Formula & Symmetry & Case & Functional & Result & experiment \\
\hline
orthorhombic ordered Zr0.5Ti0.5O2 & Pmma, orthorhombic & superlattice with 2/2 periodicity & HSE06 & density 4.399 g/cm³; mean distance to the nearest neighbour 1.978 Å; lattice constant a 3.891 Å; lattice constant b 3.873 Å; lattice constant c 10.17 Å; mean distance from Ti to its 6 nearest neighbours 1.968 Å & Zr0.5Ti0.5O2 (orthorhombic, Pbcn): density 5.15 g/cm³ (theoretical density from unit cell) \\
hexagonal Ti2MgZnGa2 & P-6m2, hexagonal & superlattice with 1/1 periodicity & r2SCAN & density 5.620 g/cm³; mean distance to the nearest neighbour 2.630 Å; lattice constant a 4.330 Å; lattice constant c 5.912 Å; mean distance from Zn to its 3 nearest neighbours 2.500 Å; mean distance from Mg to its 3 nearest neighbours 2.500 Å & - \\
tetragonal LaNbVSi2C & P4/mmm, tetragonal & superlattice with 1/1 periodicity & r2SCAN & density 5.827 g/cm³; mean distance to the nearest neighbour 2.332 Å; lattice constant a 4.210 Å; lattice constant c 11.29 Å; mean distance from V to its 2 nearest neighbours 2.105 Å; mean distance from Nb to its 2 nearest neighbours 2.105 Å & - \\
tetragonal tantalum arsenide & I4_1md, tetragonal & - & r2SCAN & density 12.21 g/cm³; mean distance to the nearest neighbour 2.613 Å; lattice constant a 3.443 Å; lattice constant c 11.74 Å; mean distance from As to its 6 nearest neighbours 2.618 Å & a = 3.431, c = 11.625 Å \\